Sr2FrF5 in I4/mmm was studied in DD-r2SCANH, where its theoretical min. direct gap equals 10.77 eV.

Ga4NP2As in Cm (+2.4% equibiaxial strain in (001)) was studied in GGA-PBEsol, where its theoretical band gap equals 0.00 eV.

Within r²SCAN, Ag2HgGeTeS3 in Cm is found to have a theoretical band gap of 0.23 eV.

AlGa2As2P in Cm was studied in GW (G0W0@r2SCAN), where its theoretical band gap equals 2.05 eV.

dicalcium cuprate (Ca2CuO3) in Immm was studied in r²SCAN, where its unit cell dimension a equals 3.248 Å, its unit-cell edge length b equals 3.785 Å, its unit cell dimension c equals 12.10 Å, its mass density equals 4.281 g/cm^3 and its mean distance to the closest neighbouring atom equals 2.046 Å. In the lab, Ca2CuO3 (Immm) shows a = 3.259, b = 3.779, c = 12.239 Å (diffraction, on the paper's own axes) and a density of 4.21 g/cm³ (single crystal, X-ray density).

Within SCAN, TaNaCs2Te2Se2 in C2 is found to have a CBM effective mass of 0.84 m_0.

Y2N in R-3m was studied in MACE-MPA-0 (machine-learned potential) (remark: without LO-TO splitting), where its maximum zone-center phonon frequency (no LO-TO splitting) equals 348 cm^-1.

Within r²SCAN, CuAg in P63/mmc is found to have a ΔHf of 0.36 eV/atom.